DFT results

According to r²SCAN+rVV10, tetragonal CoCa2O2Br2 [I4/mmm] has a net magnetization of 0.0 μ_B/atom.
According to HSEsol, CsNaCdTe2 [Cmme] has a net magnetization of 0.0 μ_B/atom.
According to DFT (r2SCAN), hexagonal IrMn3Lu2 [P63/mmc] has a density ρ of 11.09 g/cm^3, an energy above the convex hull of competing phases of 3 meV/atom, a cohesive energy of 4.68 eV atom⁻¹ and an electronic DOS g(EF) of 0.75 per eV per atom.
At the r²SCAN+rVV10 level, CsMnPdF6 [P41] shows a spin polarisation of the current along its most favourable direction of 0.0 %, a largest altermagnetic splitting between spin-up and spin-down bands of 0.00 eV, an average altermagnetic (AM) splitting of opposite-spin bands of 0.000 eV and an E(lowest non-altermagnetic order) − E(lowest altermagnetic order) of -6.9 meV per magnetic atom.
According to a study of an altermagnet's splitting in HSE06 (with r²SCAN+rVV10's k-mesh correction), tetragonal Mn2CdCs2S4 [P42/nnm] (remark: from a coarse k-mesh) has an average altermagnetic splitting ⟨ΔE⟩ from HSE06 of 0.052 eV.
According to DFT (r2SCAN), Na5AuO3 [Cccm] has an E_f of -1.2 eV atom⁻¹.
At the r²SCAN+rVV10 level, tetragonal Ni4Sc3B4C3 [I4/mmm] (spin polarisation off) shows a V/N of 10 A^3/atom.
According to DFT (r2SCAN), Zr2Fe [I4/mcm] (no spin) has a V/N of 19 A^3/atom. As measured, Zr2Fe (I4/mcm) has a volume of 19.01 Å³/atom (diffraction).
At the DFT (r2SCAN) level, orthorhombic Ni3O4 [Cmmm] shows a largest local moment of 1.58 μ_B and a net magnetization of 0.00 T.
At the DFT (r2SCAN) level, hexagonal Be3Ni2Lu [P6/mmm] shows an E_f of -0.4 eV atom⁻¹.
At the r²SCAN+rVV10 level, tetragonal BiYb2Li5Sb2 [I4mm] shows an E_f of -0.9 eV atom⁻¹.
According to DFT (r2SCAN), tetragonal AlMnLiAs2 [P-4m2] has an E_f of -0.6 eV atom⁻¹.